{"compound": "BiO2Rb", "space_group": "R-3m", "method": "DFT-PBEsol", "elastic constant C13 [GPa]": 44.80, "elastic constant C33 [GPa]": 116.5, "elastic constant C44 [GPa]": 33.11, "Poisson's ratio (Hill average)": 0.281, "longitudinal speed of sound in a polycrystal [km/s]": 4.111, "transverse speed of sound in a polycrystal [km/s]": 2.271}
{"compound": "MgZn4S5", "space_group": "I-4m2", "method": "DFT (LDA)", "elastic Debye temperature [K]": 360.0}
{"compound": "ReW2", "space_group": "Fmmm", "method": "DFT-PBE", "density of states within about 0.2 eV of the Fermi level [states/eV per atom]": 0.753, "mean Fermi velocity [10⁵ m/s]": 6.768}
{"compound": "1T-HfSe2", "space_group": "P-3m1", "system": "-3% biaxial strain in the (0001) plane, other dimensions held", "method": "PBE+D3(BJ)", "remark": "without LO-TO splitting", "top optical phonon [cm⁻¹]": 233}
{"compound": "HfN8W7", "space_group": "Cmmm", "method": "DFT-r2SCAN", "calculated band gap [eV]": 0.0}
{"compound": "CdP2Pb", "space_group": "P-4m2", "system": "2 GPa", "method": "DFT-PBEsol", "lowest optical phonon at the zone centre (negative if imaginary) [cm⁻¹]": 43.21}
{"compound": "GeN2OSi", "space_group": "Cm", "system": "uniaxially strained by +1.5% along [100], zero transverse strain", "method": "DFT-PBEsol", "remark": "doubtful", "hole mass (harmonic mean over directions) [m_e]": 2.595}
{"compound": "La2N4NbTa", "space_group": "P-6m2", "method": "PET-OMat-S (machine-learned potential)", "shear modulus (Hill average) [GPa]": 109.8, "Young's modulus (Hill average) [GPa]": 279.5, "elastic constant C11 [GPa]": 320.8, "elastic constant C12 [GPa]": 108.2, "elastic constant C13 [GPa]": 154.6, "elastic constant C33 [GPa]": 389.6}
{"compound": "GaO4P", "space_group": "I-4", "method": "PBE+D3(BJ)-ATM", "volume [Å³ per atom]": 15, "experiment": "GaO4P (P3121): volume = 12.74 Å³/atom (293 K, diffraction)"}
{"compound": "Ga3InO6", "space_group": "Cm", "method": "DFT-PBEsol", "calculated band gap [eV]": 1.8, "experiment": "(In0.25Ga0.75)2O3 (alloy): band gap = 4.55 eV (PLD film)"}
{"compound": "Fe3LaSi2", "space_group": "P6/mmm", "system": "(0001) plane strained biaxially by +1.2%", "method": "DFT-PBE", "lattice constant a [Å]": 5.368, "lattice constant c [Å]": 3.665, "density [g/cm³]": 6.585, "mean distance to the nearest neighbour [Å]": 2.516, "shortest distance from La to its first shell of neighbours [Å]": 3.099, "longest distance from La to its first shell of neighbours [Å]": 3.250}
{"compound": "Te2Zr", "space_group": "P-3m1", "system": "under biaxial strain of +2% in the (0001) plane, other dimensions fixed", "method": "PBE+D3(BJ)", "remark": "without LO-TO splitting", "top optical phonon [cm⁻¹]": 217}
{"compound": "PbS4SeZn4", "space_group": "R3m", "method": "DFT-PBEsol", "energy of formation [eV per atom]": -0.6}
{"compound": "GaSc3N4", "space_group": "Pmmm", "method": "DFT-PBEsol", "volume [Å³ per atom]": 11}
{"compound": "AgIn2Ni", "space_group": "F-43m", "method": "DFT-PBEsol", "remark": "doubtful: the cell is unstable against strain in DFT", "elastic constant C11 [GPa]": 81.74, "elastic constant C12 [GPa]": 115.1, "elastic constant C44 [GPa]": 34.55}
{"compound": "Ge4SSe2Te", "space_group": "Pm", "system": "uniaxial [100] strain of +1.2%", "method": "rev-vdW-DF2", "volume [Å³ per atom]": 24}
{"compound": "CuMnO2", "space_group": "C2/m", "method": "WC", "remark": "not the ground state; doubtful", "density of states within about 0.2 eV of the Fermi level [states/eV per atom]": 0.098, "spin polarisation near the Fermi level [%]": 24.91}
{"compound": "CdMg2Se4Zn", "space_group": "C2/m", "method": "SevenNet-l3i5 (machine-learned potential)", "energy of formation [eV per atom]": -0.8}
{"compound": "GeWO5", "space_group": "Amm2", "method": "DFT-PBE", "remark": "doubtful: it includes the strain energy of another functional's geometry", "energy of formation [eV per atom]": -1.7}
{"compound": "InAlNSb", "space_group": "R3m", "system": "+1.5% shear strain between [0001] and [1-100]", "method": "DFT-PBE", "calculated band gap [eV]": 0.0}
{"compound": "OZn", "method": "PBE+U", "volume [Å³ per atom]": 12, "experiment": "volume = 11.90 Å³/atom (293 K, diffraction)"}
{"compound": "ordered MnSe0.5Te0.5", "space_group": "Cm", "system": "(010) plane strained biaxially by -2%", "method": "PET-OMat-S (machine-learned potential)", "volume [Å³ per atom]": 28}
{"compound": "Ni", "space_group": "Im-3m", "method": "DFT (LDA)", "volume [Å³ per atom]": 10, "experiment": "Ni (Fm-3m): volume = 10.94 Å³/atom (diffraction)"}
{"compound": "Na2NbAsO6", "space_group": "R32", "method": "MACE-MPA-0+D3(BJ) (machine-learned potential)", "remark": "without LO-TO splitting", "top optical phonon [cm⁻¹]": 848}